Computed values

monoclinic Mg2Si5N8 [Cc, #9]; r2SCAN; lattice thermal conductivity along a at 300 K by the Boltzmann equation in r2SCAN 9.77 W/(m K); lattice thermal conductivity along b at 300 K by the Boltzmann equation in r2SCAN 6.64 W/(m K); lattice thermal conductivity along c at 300 K by the Boltzmann equation in r2SCAN 11.71 W/(m K); free path beyond which half of the heat is carried at 300 K by the Boltzmann equation in r2SCAN 174.1 nm; mean lattice thermal conductivity with one isotope of each element at 300 K by the Boltzmann equation in r2SCAN 9.21 W/(m K); share of the heat-carrying phonons' scattering that is by four-phonon collisions at 300 K by the Boltzmann equation in r2SCAN 8.4 %
rhombohedral La6WO12 [R-3, #148]; r2SCAN; lattice thermal conductivity along a at 300 K by the Boltzmann equation in r2SCAN 3.25 W/(m K); lattice thermal conductivity along b at 300 K by the Boltzmann equation in r2SCAN 3.25 W/(m K); lattice thermal conductivity along c at 300 K by the Boltzmann equation in r2SCAN 4.01 W/(m K); free path beyond which half of the heat is carried at 300 K by the Boltzmann equation in r2SCAN 31.1 nm; mean lattice thermal conductivity with one isotope of each element at 300 K by the Boltzmann equation in r2SCAN 3.51 W/(m K); share of the heat-carrying phonons' scattering that is by four-phonon collisions at 300 K by the Boltzmann equation in r2SCAN 5.4 %
trigonal Sr4Ta2O9 [P-3c1, #165]; r2SCAN; lattice thermal conductivity along a at 300 K by the Boltzmann equation in r2SCAN 1.70 W/(m K); lattice thermal conductivity along b at 300 K by the Boltzmann equation in r2SCAN 1.70 W/(m K); lattice thermal conductivity along c at 300 K by the Boltzmann equation in r2SCAN 2.05 W/(m K); free path beyond which half of the heat is carried at 300 K by the Boltzmann equation in r2SCAN 10.2 nm; mean lattice thermal conductivity with one isotope of each element at 300 K by the Boltzmann equation in r2SCAN 1.84 W/(m K); share of the heat-carrying phonons' scattering that is by four-phonon collisions at 300 K by the Boltzmann equation in r2SCAN 6.5 %
rhombohedral Y3InS6 [R3, #146]; r2SCAN; lattice thermal conductivity along a at 300 K by the Boltzmann equation in r2SCAN 2.87 W/(m K); lattice thermal conductivity along b at 300 K by the Boltzmann equation in r2SCAN 2.87 W/(m K); lattice thermal conductivity along c at 300 K by the Boltzmann equation in r2SCAN 3.19 W/(m K); free path beyond which half of the heat is carried at 300 K by the Boltzmann equation in r2SCAN 45.9 nm; mean lattice thermal conductivity with one isotope of each element at 300 K by the Boltzmann equation in r2SCAN 2.98 W/(m K); share of the heat-carrying phonons' scattering that is by four-phonon collisions at 300 K by the Boltzmann equation in r2SCAN 7.0 %
tetragonal CuIn2AsS2 [I-4m2, #119]; r2SCAN (remark: without scattering by electrons); lattice thermal conductivity along a at 300 K by the Boltzmann equation in r2SCAN 6.76 W/(m K); lattice thermal conductivity along b at 300 K by the Boltzmann equation in r2SCAN 6.76 W/(m K); lattice thermal conductivity along c at 300 K by the Boltzmann equation in r2SCAN 4.77 W/(m K); mean lattice thermal conductivity with one isotope of each element at 300 K by the Boltzmann equation in r2SCAN 6.11 W/(m K); lattice thermal conductivity in its best direction at 300 K by the Boltzmann equation in r2SCAN 6.76 W/(m K)
MgCdSe2 [P-4m2]; r2SCAN; lattice thermal conductivity along a at 300 K by the Boltzmann equation in r2SCAN 8.09 W/(m K); lattice thermal conductivity along b at 300 K by the Boltzmann equation in r2SCAN 8.09 W/(m K); lattice thermal conductivity along c at 300 K by the Boltzmann equation in r2SCAN 6.66 W/(m K); free path beyond which half of the heat is carried at 300 K by the Boltzmann equation in r2SCAN 87.9 nm; mean lattice thermal conductivity with one isotope of each element at 300 K by the Boltzmann equation in r2SCAN 7.88 W/(m K); share of the heat-carrying phonons' scattering that is by four-phonon collisions at 300 K by the Boltzmann equation in r2SCAN 19.8 %
Y3InO6 [R-3]; r2SCAN; lattice thermal conductivity along a at 300 K by the Boltzmann equation in r2SCAN 12.54 W/(m K); lattice thermal conductivity along b at 300 K by the Boltzmann equation in r2SCAN 12.54 W/(m K); lattice thermal conductivity along c at 300 K by the Boltzmann equation in r2SCAN 11.77 W/(m K); free path beyond which half of the heat is carried at 300 K by the Boltzmann equation in r2SCAN 98.6 nm; mean lattice thermal conductivity with one isotope of each element at 300 K by the Boltzmann equation in r2SCAN 12.29 W/(m K); share of the heat-carrying phonons' scattering that is by four-phonon collisions at 300 K by the Boltzmann equation in r2SCAN 2.6 %
rhombohedral CdAlSbTe [R3m, #160]; r2SCAN+rVV10; lattice thermal conductivity along a at 300 K by the Boltzmann equation in r2SCAN 9.03 W/(m K); lattice thermal conductivity along b at 300 K by the Boltzmann equation in r2SCAN 9.03 W/(m K); lattice thermal conductivity along c at 300 K by the Boltzmann equation in r2SCAN 6.47 W/(m K); free path beyond which half of the heat is carried at 300 K by the Boltzmann equation in r2SCAN 53.0 nm; mean lattice thermal conductivity with one isotope of each element at 300 K by the Boltzmann equation in r2SCAN 8.33 W/(m K); share of the heat-carrying phonons' scattering that is by four-phonon collisions at 300 K by the Boltzmann equation in r2SCAN 22.0 %
MgAl2S4 [Fd-3m]; r2SCAN; lattice thermal conductivity along a at 300 K by the Boltzmann equation in r2SCAN 10.59 W/(m K); lattice thermal conductivity along b at 300 K by the Boltzmann equation in r2SCAN 10.59 W/(m K); lattice thermal conductivity along c at 300 K by the Boltzmann equation in r2SCAN 10.59 W/(m K); free path beyond which half of the heat is carried at 300 K by the Boltzmann equation in r2SCAN 70.4 nm; mean lattice thermal conductivity with one isotope of each element at 300 K by the Boltzmann equation in r2SCAN 10.67 W/(m K); share of the heat-carrying phonons' scattering that is by four-phonon collisions at 300 K by the Boltzmann equation in r2SCAN 4.0 %
tetragonal CuGa2AsTe2 [I-4m2, #119]; r2SCAN+rVV10; lattice thermal conductivity along a at 300 K by the Boltzmann equation in r2SCAN 16.02 W/(m K); lattice thermal conductivity along b at 300 K by the Boltzmann equation in r2SCAN 16.02 W/(m K); lattice thermal conductivity along c at 300 K by the Boltzmann equation in r2SCAN 9.88 W/(m K); free path beyond which half of the heat is carried at 300 K by the Boltzmann equation in r2SCAN 113.3 nm; mean lattice thermal conductivity with one isotope of each element at 300 K by the Boltzmann equation in r2SCAN 14.38 W/(m K); share of the heat-carrying phonons' scattering that is by four-phonon collisions at 300 K by the Boltzmann equation in r2SCAN 13.9 %
monoclinic CaThNb2O8 [C2, #5]; r2SCAN; lattice thermal conductivity along a at 300 K by the Boltzmann equation in r2SCAN 2.86 W/(m K); lattice thermal conductivity along b at 300 K by the Boltzmann equation in r2SCAN 2.31 W/(m K); lattice thermal conductivity along c at 300 K by the Boltzmann equation in r2SCAN 3.34 W/(m K); free path beyond which half of the heat is carried at 300 K by the Boltzmann equation in r2SCAN 16.9 nm; mean lattice thermal conductivity with one isotope of each element at 300 K by the Boltzmann equation in r2SCAN 2.88 W/(m K); share of the heat-carrying phonons' scattering that is by four-phonon collisions at 300 K by the Boltzmann equation in r2SCAN 9.6 %
monoclinic MgZn2Se3 [Cc, #9]; r2SCAN; lattice thermal conductivity along a at 300 K by the Boltzmann equation in r2SCAN 12.01 W/(m K); lattice thermal conductivity along b at 300 K by the Boltzmann equation in r2SCAN 10.69 W/(m K); lattice thermal conductivity along c at 300 K by the Boltzmann equation in r2SCAN 11.93 W/(m K); free path beyond which half of the heat is carried at 300 K by the Boltzmann equation in r2SCAN 153.9 nm; mean lattice thermal conductivity with one isotope of each element at 300 K by the Boltzmann equation in r2SCAN 11.90 W/(m K); share of the heat-carrying phonons' scattering that is by four-phonon collisions at 300 K by the Boltzmann equation in r2SCAN 13.8 % [lab value: MgZn2Se3 (alloy, P63mc): thermal conductivity 2.287 W/(m K) (295 K, photopyroelectric calorimetry)]
cubic Ca6ZrO8 [Fm-3m, #225]; r2SCAN; lattice thermal conductivity along a at 300 K by the Boltzmann equation in r2SCAN 7.49 W/(m K); lattice thermal conductivity along b at 300 K by the Boltzmann equation in r2SCAN 7.49 W/(m K); lattice thermal conductivity along c at 300 K by the Boltzmann equation in r2SCAN 7.49 W/(m K); free path beyond which half of the heat is carried at 300 K by the Boltzmann equation in r2SCAN 63.7 nm; mean lattice thermal conductivity with one isotope of each element at 300 K by the Boltzmann equation in r2SCAN 7.57 W/(m K); share of the heat-carrying phonons' scattering that is by four-phonon collisions at 300 K by the Boltzmann equation in r2SCAN 4.2 %
orthorhombic MgSnAsP [I212121, #24]; r2SCAN+rVV10; lattice thermal conductivity along a at 300 K by the Boltzmann equation in r2SCAN 12.28 W/(m K); lattice thermal conductivity along b at 300 K by the Boltzmann equation in r2SCAN 12.83 W/(m K); lattice thermal conductivity along c at 300 K by the Boltzmann equation in r2SCAN 13.13 W/(m K); free path beyond which half of the heat is carried at 300 K by the Boltzmann equation in r2SCAN 204.4 nm; mean lattice thermal conductivity with one isotope of each element at 300 K by the Boltzmann equation in r2SCAN 13.13 W/(m K); share of the heat-carrying phonons' scattering that is by four-phonon collisions at 300 K by the Boltzmann equation in r2SCAN 8.9 %
rhombohedral Mn3FeS6 [R-3, #148]; r2SCAN+rVV10 (remark: without scattering by electrons or spins; metallic, and in good metals electrons carry most of the heat; the lattice part leaves out scattering by electrons, so may be too high); lattice thermal conductivity along a at 300 K by the Boltzmann equation in r2SCAN 2.57 W/(m K); lattice thermal conductivity along b at 300 K by the Boltzmann equation in r2SCAN 2.57 W/(m K); lattice thermal conductivity along c at 300 K by the Boltzmann equation in r2SCAN 1.88 W/(m K); mean lattice thermal conductivity with one isotope of each element at 300 K by the Boltzmann equation in r2SCAN 2.34 W/(m K); lattice thermal conductivity in its best direction at 300 K by the Boltzmann equation in r2SCAN 2.57 W/(m K)
tetragonal Cu2GaAlSe4 [I-4, #82]; r2SCAN; lattice thermal conductivity along a at 300 K by the Boltzmann equation in r2SCAN 6.80 W/(m K); lattice thermal conductivity along b at 300 K by the Boltzmann equation in r2SCAN 6.80 W/(m K); lattice thermal conductivity along c at 300 K by the Boltzmann equation in r2SCAN 6.83 W/(m K); free path beyond which half of the heat is carried at 300 K by the Boltzmann equation in r2SCAN 242.8 nm; mean lattice thermal conductivity with one isotope of each element at 300 K by the Boltzmann equation in r2SCAN 6.86 W/(m K); share of the heat-carrying phonons' scattering that is by four-phonon collisions at 300 K by the Boltzmann equation in r2SCAN 14.0 %
cubic In4Sb3As [P-43m, #215]; r2SCAN+rVV10 (remark: without scattering by electrons); lattice thermal conductivity along a at 300 K by the Boltzmann equation in r2SCAN 11.31 W/(m K); lattice thermal conductivity along b at 300 K by the Boltzmann equation in r2SCAN 11.31 W/(m K); lattice thermal conductivity along c at 300 K by the Boltzmann equation in r2SCAN 11.31 W/(m K); mean lattice thermal conductivity with one isotope of each element at 300 K by the Boltzmann equation in r2SCAN 11.34 W/(m K); lattice thermal conductivity in its best direction at 300 K by the Boltzmann equation in r2SCAN 11.31 W/(m K)
tetragonal Mg14CdZnO16 [P4/mmm, #123]; r2SCAN; lattice thermal conductivity along a at 300 K by the Boltzmann equation in r2SCAN 15.58 W/(m K); lattice thermal conductivity along b at 300 K by the Boltzmann equation in r2SCAN 15.58 W/(m K); lattice thermal conductivity along c at 300 K by the Boltzmann equation in r2SCAN 15.98 W/(m K); free path beyond which half of the heat is carried at 300 K by the Boltzmann equation in r2SCAN 166.1 nm; mean lattice thermal conductivity with one isotope of each element at 300 K by the Boltzmann equation in r2SCAN 16.20 W/(m K); share of the heat-carrying phonons' scattering that is by four-phonon collisions at 300 K by the Boltzmann equation in r2SCAN 4.5 %
tetragonal BaZn2BeO4 [I-42m, #121]; r2SCAN; lattice thermal conductivity along a at 300 K by the Boltzmann equation in r2SCAN 5.55 W/(m K); lattice thermal conductivity along b at 300 K by the Boltzmann equation in r2SCAN 5.55 W/(m K); lattice thermal conductivity along c at 300 K by the Boltzmann equation in r2SCAN 4.00 W/(m K); free path beyond which half of the heat is carried at 300 K by the Boltzmann equation in r2SCAN 26.4 nm; mean lattice thermal conductivity with one isotope of each element at 300 K by the Boltzmann equation in r2SCAN 5.09 W/(m K); share of the heat-carrying phonons' scattering that is by four-phonon collisions at 300 K by the Boltzmann equation in r2SCAN 5.4 %
rhombohedral CdInPS [R3m, #160]; r2SCAN; lattice thermal conductivity along a at 300 K by the Boltzmann equation in r2SCAN 19.17 W/(m K); lattice thermal conductivity along b at 300 K by the Boltzmann equation in r2SCAN 19.17 W/(m K); lattice thermal conductivity along c at 300 K by the Boltzmann equation in r2SCAN 17.53 W/(m K); free path beyond which half of the heat is carried at 300 K by the Boltzmann equation in r2SCAN 233.1 nm; mean lattice thermal conductivity with one isotope of each element at 300 K by the Boltzmann equation in r2SCAN 19.24 W/(m K); share of the heat-carrying phonons' scattering that is by four-phonon collisions at 300 K by the Boltzmann equation in r2SCAN 22.9 %
K2HgSnTe4 [I-42m]; r2SCAN; lattice thermal conductivity along a at 300 K by the Boltzmann equation in r2SCAN 0.41 W/(m K); lattice thermal conductivity along b at 300 K by the Boltzmann equation in r2SCAN 0.41 W/(m K); lattice thermal conductivity along c at 300 K by the Boltzmann equation in r2SCAN 1.03 W/(m K); free path beyond which half of the heat is carried at 300 K by the Boltzmann equation in r2SCAN 12.0 nm; mean lattice thermal conductivity with one isotope of each element at 300 K by the Boltzmann equation in r2SCAN 0.62 W/(m K); share of the heat-carrying phonons' scattering that is by four-phonon collisions at 300 K by the Boltzmann equation in r2SCAN 13.0 %
rhombohedral LiMn3I8 [R-3m, #166]; r2SCAN+rVV10 (remark: without scattering by electrons or spins; metallic, and in good metals electrons carry most of the heat; the lattice part leaves out scattering by electrons, so may be too high); lattice thermal conductivity along a at 300 K by the Boltzmann equation in r2SCAN 1.56 W/(m K); lattice thermal conductivity along b at 300 K by the Boltzmann equation in r2SCAN 1.56 W/(m K); lattice thermal conductivity along c at 300 K by the Boltzmann equation in r2SCAN 0.47 W/(m K); mean lattice thermal conductivity with one isotope of each element at 300 K by the Boltzmann equation in r2SCAN 1.20 W/(m K); lattice thermal conductivity in its best direction at 300 K by the Boltzmann equation in r2SCAN 1.56 W/(m K)
tetragonal LiNdCl4 [I41/a, #88]; r2SCAN+rVV10; lattice thermal conductivity along a at 300 K by the Boltzmann equation in r2SCAN 1.52 W/(m K); lattice thermal conductivity along b at 300 K by the Boltzmann equation in r2SCAN 1.52 W/(m K); lattice thermal conductivity along c at 300 K by the Boltzmann equation in r2SCAN 1.88 W/(m K); free path beyond which half of the heat is carried at 300 K by the Boltzmann equation in r2SCAN 24.4 nm; mean lattice thermal conductivity with one isotope of each element at 300 K by the Boltzmann equation in r2SCAN 1.65 W/(m K); share of the heat-carrying phonons' scattering that is by four-phonon collisions at 300 K by the Boltzmann equation in r2SCAN 11.0 %
Sc2(CN2)3 [R-3c]; r2SCAN; lattice thermal conductivity along a at 300 K by the Boltzmann equation in r2SCAN 4.06 W/(m K); lattice thermal conductivity along b at 300 K by the Boltzmann equation in r2SCAN 4.06 W/(m K); lattice thermal conductivity along c at 300 K by the Boltzmann equation in r2SCAN 6.68 W/(m K); free path beyond which half of the heat is carried at 300 K by the Boltzmann equation in r2SCAN 15.7 nm; mean lattice thermal conductivity with one isotope of each element at 300 K by the Boltzmann equation in r2SCAN 4.94 W/(m K); share of the heat-carrying phonons' scattering that is by four-phonon collisions at 300 K by the Boltzmann equation in r2SCAN 36.5 %